| Formula | Space group | System | Functional | Remark | Result | experiment |
|---|---|---|---|---|---|---|
| trigonal SnPbGe2Te6 | P312 | (0001) in-plane biaxial strain of -1% | LDA | - | min. optical phonon freq. at Γ (imag. as negative) 12.89 cm^-1 | - |
| tetragonal TiCuAl2 | P4/mmm | - | HSE | - | formation energy per atom -0.40 eV per atom | - |
| tetragonal Pt3Cu | P4/mmm | in the Au3Cu lattice | HSE | - | calculated E_g 0.00 eV | - |
| cubic TiW2 | Fd-3m | - | optB88-vdW | - | cell volume per atom 17.3 Å³ per atom | - |
| orthorhombic TaRuPtCu | Pmmm | - | MACE-MPA-0 (machine-learned potential) | - | compression modulus 264 GPa | - |
| triclinic KGaSiSeS3 | P1 | - | HSE | - | formation energy per atom -0.91 eV per atom | - |
| SrZrCu2Zn2 | P-3m1 | - | GGA-PBEsol | - | stiffness matrix element C33 96.65 GPa; stiffness matrix element C44 14.08 GPa; Drude plasma energy ħω_p averaged over directions 4.227 eV; intraband plasma frequency ω_p (E ∥ ab) 5.000 eV; orientationally averaged ρλ figure of merit 13.93 10⁻¹⁶ Ω m²; ab-plane ρ × λ 10.23 10⁻¹⁶ Ω m² | - |
| monoclinic Cu2GaBTe2Se2 | C2 | - | SCAN | doubtful: it includes the strain energy of another functional's geometry | E_mix (ref. Cu2GaBSe4 and Cu2GaBTe4, both I-4) 24.70 meV atom⁻¹ | - |
| rhombohedral CdS | R3m | ε_biax = +2.25% in the (0001) plane, all other strains zero | r²SCAN | without LO-TO splitting | highest Γ-point phonon frequency 279 cm^-1 | CdS (F-43m): highest zone-centre phonon = 246 cm⁻¹ (film, 4.1 nm, 100 K, in situ resonant Raman) |
| rhombohedral Cd2Zn2Se3Te | R3m | - | PET-OMAD-S (machine-learned potential) | - | formation energy per atom -0.53 eV per atom | - |
| orthorhombic ordered InP0.75Sb0.25 | Amm2 | (100) in-plane biaxial strain of +0.75% | GFN1-xTB (tight binding) | - | strain energy E_s 0.912 meV atom⁻¹; mean in-plane stress (negative in compression) 0.716 GPa | - |
| orthorhombic Zn2HfO4 | Cmmm | - | GGA-PBEsol | - | min. optical phonon freq. at Γ (imag. as negative) 69.22 cm^-1; mean clamped-ion dielectric constant 4.659; orientationally averaged refractive index in the long-wavelength limit 2.158 | - |